Compound; Symmetry; Theory; Atomic volume [Å^3/atom]; observed
RbCuC2; P42/mmc; DFT-HSE06; 26.0; volume 25.13 Å³/atom (diffraction)